{"formula": "monoclinic CdSnO3 (cadmium metastannate)", "sg": "C2/m, no. 12", "xc": "SevenNet-l3i5 (machine-learned potential)", "V/N [A^3/atom]": 14}
{"formula": "wurtzite gallium monoarsenide", "sg": "P6_3mc, no. 186", "case": "under an applied pressure of 1 GPa", "xc": "DFT-PBE", "V/N [A^3/atom]": 24, "experiment": "GaAs (F-43m) at ambient pressure: volume = 22.59 Å³/atom (diffraction)"}